Calculated properties

Compound, Symmetry, Functional, Result, expt.
KHS, R3m, HSEsol, calculated minimum vertical band gap 4.231 eV, -
SrLaCo2N2, P-4m2, PET-OMat-S (machine-learned potential), elastic tensor component C44 32.88 GPa; VRH Poisson's ratio 0.317; polycrystalline longitudinal sound velocity 5.395 km s⁻¹; polycrystalline transverse sound velocity 2.793 km s⁻¹; elastic Debye temperature θD 365.9 K, -
AuAlS2, "R-3m, No. 166", DFT-PBEsol, harmonic mean of the directional hole effective masses 0.600 m_0; VRH shear modulus G 30.47 GPa; aggregate Young's modulus Y (VRH) 81.77 GPa; elastic tensor component C11 113.6 GPa; elastic tensor component C12 38.71 GPa, -
ZnS, R3m, DFT-PBEsol, cell volume per atom 19.2 Å³/atom, "ZnS (4-layer polytype, P63mc): volume 19.81 Å³/atom (diffraction)"